vdW-DF3-opt2 predicts that Au9In3Bi2Sb [R3] (remark: doubtful: it includes the strain energy of another functional's geometry) has an energy of mixing from Au3InBi and Au3InSb in the P3m1 structure of -1.284 meV/atom.

hybrid DFT (HSE06) gives a slab cut parallel to the (11-20) plane of Au3Pt (about 7 Å thick ({110} on the underlying cubic axes), with Pd for the outermost Au) a density of states within about 0.2 eV of the Fermi level of 0.532 states/eV per atom.

evGW0@r²SCAN predicts that a neutral I-on-Na antisite in Cl2INa [R-3m] (28-atom cell) (remark: doubtful) has a calculated widest gap near the Fermi level of 1.949 eV and a calculated gap between filled and empty levels of 1.949 eV.

hybrid DFT (HSE06) gives HfMoSe8Zr2 [C2/m] a calculated band gap of 0.00 eV.

DFT (PBEsol) gives InIr2Ti [P4/mmm] (remark: without LO-TO splitting) a highest zone-center phonon of 298 cm-1.

hybrid DFT (HSE06) predicts that a sheet of ZrSn2Se6 has an electron affinity of 5.63 eV.

DFT (PBEsol) gives Hf on the Tl site in FeNa2O4Tl [P2/m] (1 in 4) (remark: doubtful) a net spin moment of the cell of 0.000 μB and a largest spin moment on one atom of 3.725 μB.

SevenNet-0 (machine-learned potential) gives FeP2Ru [Pmc2_1] (remark: doubtful: it relaxed to a cell whose proportions differ from the given one's by over 8%) a formation energy of -0.61 eV/atom.

BEEF-vdW gives a neutral Hf-on-Zn antisite in HfN2Zn [I-42d] (32-atom cell) (remark: doubtful: the moment doesn't fit the electron count, so bands are partly filled on this k-mesh) a net spin moment of the cell of 1.702 μB and a largest spin moment on one atom of 0.262 μB.

DFT (PBEsol) gives perovskite O3VYb a volume of 10.6 Å³/atom. Experiment gives it a volume of 10.99 Å³/atom (diffraction).

DFT (r2SCAN) gives AlCInSc2 [P4/mmm] a formation energy of -0.62 eV/atom.

DFT (r2SCAN) gives a slab cut parallel to the (10-10) plane of Bi5GePt3 (about 11 Å thick (on the ordered crystal's own axes), with As for the outermost Bi) a density of states within about 0.2 eV of the Fermi level of 0.447 states/eV per atom.

DFT (PBEsol) predicts that CuEuOSe(100) surface [P4/nmm] (3.9 Å film) has a density of states within about 0.2 eV of the Fermi level of 1.552 states/eV per atom, a spin polarisation near the Fermi level of 93.84 % and a largest spin moment on one atom of 6.208 μB.

DFT (PBEsol) gives CuHf5Rh4(110) surface [P4/mmm] (6.9 Å film) a work function of 4.13 eV.

hybrid DFT (HSE06) gives a neutral Ga-on-La antisite in La2Pt3InGa4 [P-4m2] (30-atom cell) a density of states within about 0.4 eV of the Fermi level of 0.432 states/eV per atom.

OFR2 gives BiCuSr [P4/nmm] a density of states within about 0.4 eV of the Fermi level of 0.155 states/eV per atom.